{"formula": "CoC2N2S2", "sg": "C2/m", "case": "at 1.5 GPa", "experimental value": "CoC2N2S2 (C2/m) at ambient pressure: band gap 3.2 eV (powder, diffuse reflectance)", "xc": "PBE0", "remark": "doubtful: the run may have ended in a false, metastable or unconverged electronic or spin state", "calculated energy gap [eV]": 2.27}
{"formula": "rhombohedral mercuric hexafluorosilicate", "sg": "R-3", "xc": "PBEsol+D3", "directionally averaged hole effective mass (harmonic mean) [mₑ]": 2.411, "Voigt–Reuss–Hill shear modulus [GPa]": 22.31, "isotropic Young's modulus in the Voigt–Reuss–Hill (VRH) scheme [GPa]": 59.61, "elastic stiffness coefficient c11 [GPa]": 96.79, "elastic stiffness coefficient c12 [GPa]": 39.87}